Calculated properties

- MoTaS₂Te₂, two-dimensional (2D) nanosheet: r2SCAN+rVV10 (remark: doubtful) work function 4.9 eV
- copper(I) selenide in Pn3̄m, cubic: PBEsol mean electron effective mass 0.34 electron masses
- 4H-silicon carbide, started as P63mc (form 1): PET-OMAD-S (machine-learned potential) energy relative to the zinc blende structure 2.40 meV/atom
- Ta4Nb2N3 in Cm, +2% biaxial strain in the (001) plane: r2SCAN longest distance from Ta to its first shell of neighbours 2.180 Å, strain normal to the (001) plane -1.587 %
- CsK4 in C2/m: PBE (remark: without LO-TO splitting) highest zone-center phonon frequency 68 cm⁻¹
- Ga₄PAs₂Sb in Cm, monoclinic: GFN1-xTB (tight binding) volume 25 Å³ per atom
- HfZrN₂ in P6̄m2, hexagonal, +2.4% biaxial strain in the (0001) plane: LAK volume 13 Å³ per atom
- CuInBr4 in C2/m, at 2 GPa: PBE+D3 calculated smallest direct gap 0.313 eV
- alpha-bismuth ferrite, +3% uniaxial strain along [0001], other dimensions held: r2SCAN (remark: not the ground state) mean distance to the nearest neighbour 2.003 Å, shortest distance from Fe to its first shell of neighbours 1.939 Å, longest distance from Fe to its first shell of neighbours 2.213 Å
- Co₅Pd₂ in C2/m, monoclinic: EAM (force field) bulk modulus 182 GPa
- YIn₄N₅ in Immm, orthorhombic: MACE-MPA-0+D3(BJ) (machine-learned potential) lowest optical phonon at the zone centre (negative if imaginary) 91.25 cm⁻¹
- InGaO₂ in Pna2₁, orthorhombic: rev-vdW-DF2 volume 16 Å³ per atom
- NiCu2 in Fm-3m: PBEsol lowest optical phonon at the zone centre (negative if imaginary) 190.6 cm⁻¹
- MgSiSb2O8 in Amm2: PBEsol calculated smallest direct gap 1.188 eV
- Co3O4 in Fd-3m, -4.5% biaxial strain in the (001) plane, other dimensions held: PBE (remark: doubtful) energy relative to the unstrained cell 62.84 meV/atom
- ZB indium phosphide, +1% biaxial strain in the (001) plane, other dimensions held: GW (G₀W₀@PBE) calculated band gap 0.9 eV [experiment: unstrained InP (sphalerite, F-43m): band gap 1.35 eV (at Γ)]
- tantalum pentoxide in Pmm2, orthorhombic, -0.5% uniaxial strain along [100]: PBE lattice constant a 3.847 Å, lattice constant b 7.412 Å, lattice constant c 6.240 Å, density 8.249 g/cm³, mean distance to the nearest neighbour 1.944 Å, shortest distance from O to its first shell of neighbours 1.928 Å [experiment: unstrained Ta2O5 (α, tetragonal): density 8.53 g/cm³ (X-ray)]
- Li4NbO4 in I4/m, +1% uniaxial strain along [100]: MACE-MPA-0 (machine-learned potential) volume 11 Å³ per atom
- CSi₅ in P3m1, trigonal, at 3 GPa: PBEsol volume 16 Å³ per atom
- NbMo in Pm3̄m, cubic: AM05 density of states within about 0.2 eV of the Fermi level 0.580 states/eV per atom, mean Fermi velocity 8.427 10⁵ m/s
- wurtzite SiGe in P6₃mc, hexagonal: GFN1-xTB (tight binding) calculated smallest direct gap 1.050 eV
- CaMg₂Sb₂ in P3̄m1, trigonal, +2.4% uniaxial strain along [1-100], other dimensions held: PBE0@PBE calculated band gap 1.9 eV
- SnWO₅ in Cc, monoclinic, -2% uniaxial strain along [010]: PBEsol energy relative to the unstrained cell 2.104 meV/atom, uniaxial stress, positive in tension -2.582 GPa
- BST50 in Pm, monoclinic, +1.5% uniaxial strain along [100]: PET-OMAD-S (machine-learned potential) energy relative to the unstrained cell 0.652 meV/atom, uniaxial stress, positive in tension 1.089 GPa
- Eu2CdP2 in Cmc21: PBE+U lattice constant a 4.319 Å, lattice constant b 16.44 Å, lattice constant c 7.463 Å [experiment: a = 4.298 Å (single crystal, 200 K, single-crystal X-ray diffraction, on the paper's own axes)]
- Hf₃Se₅Te, two-dimensional (2D) nanosheet, +2.4% biaxial strain in its plane: MACE-MPA-0 (machine-learned potential) energy relative to the unstrained cell 10.32 meV/atom, mean in-plane stress, positive in tension 1.560 N/m
- LaBiSc₂O₆ in P3̄m1, trigonal: MACE-MPA-0 (machine-learned potential) (remark: without LO-TO splitting) highest zone-center phonon frequency 620 cm⁻¹
- GeMnO₃ in R3̄, rhombohedral: LDA+U largest spin moment on one atom 3.019 μB [experiment: GeMnO3 (orthopyroxene (enstatite type), Pbca): ordered moment 4.04 μB (for Mn, 4.2 K, second Mn sublattice, neutron diffraction)]
- LaYLuScO6 in R3: PBE mean electron effective mass 0.57 electron masses
- Pt₄Tl₂Bi₃Br₃, two-dimensional (2D) nanosheet, on the lattice of Pt4Tl2Bi3I3: PBEsol calculated smallest direct gap 1.161 eV
- Sr₂InNiO₅ in Ima2, orthorhombic: PBE+U largest spin moment on one atom 1.550 μB
- ScFeO3 in R-3: PBE net magnetic moment 0.0 μB per atom